Computed values

| compound | symmetry | system | lab value | theory | remark | result |
|---|---|---|---|---|---|---|
| ordered Si1.5Ge0.5C | No. 4 | neutral Ge-on-Si antisite (site 2 of 3), 24 atoms per supercell | - | r2SCAN meta-GGA | - | electronic DOS in a window of about ±0.4 eV centered on the Fermi energy 0.102 states/eV per atom |
| ordered ZnSe0.5Te0.5 | No. 156 | - | - | Stillinger-Weber (force field) | - | volume per atom 25.6 Å³ per atom |
| HfTi5N6 | No. 12 | (100) slab, d_slab = 4.5 Å | - | DFT (PBE) | - | electronic DOS in a window of about ±0.2 eV centered on the Fermi energy 0.463 states/eV per atom |
| theta-Al2Cu | - | (100) slab, d_slab = 15.2 Å | - | DFT (PBE) | - | electronic DOS in a window of about ±0.2 eV centered on the Fermi energy 0.380 states/eV per atom |
| ordered W0.5Mo0.5O3 | No. 6 | ultrathin sheet, 2-layer | - | HSE06@PBE | doubtful | CBM depth below vacuum 6.44 eV |
| alpha-As | - | - | volume 21.33 Å³/atom (78 K, diffraction) | DFT-LDA | - | volume per atom 20.5 Å³ per atom |
| zinc blende CdS | - | (110) slab, d_slab = 18.6 Å | bulk CdS (F-43m): band gap 2.5 eV | WC | - | calculated minimum direct energy gap 1.319 eV |
| Bi2SbTe3 | No. 156 | neutral vacancy on the Sb sublattice (6-fold site), 36-atom supercell, referenced to the pure elements | - | PBE+D3 | doubtful: it includes the strain energy of another functional's geometry | E_f 1.57 eV |
| β-AlH3 | - | - | a = 9.004 Å (powder neutron and synchrotron X-ray diffraction) | DFT (PBE) | - | a 9.079 angstrom |
| HfC | No. 186 | - | - | RPBE | - | calculated largest energy gap near the Fermi level 0.830 eV; calculated energy separation between the highest filled and lowest empty states 0.830 eV |
| WMoS3Se | No. 8 | ultrathin sheet, thickness 1 layer | - | vdW-DF-cx | doubtful | ionisation energy 5.92 eV |
| Pd2Cd3HgAl2 | No. 6 | - | - | MACE-MPA-0 (machine-learned potential) | - | bulk modulus B 55 GPa |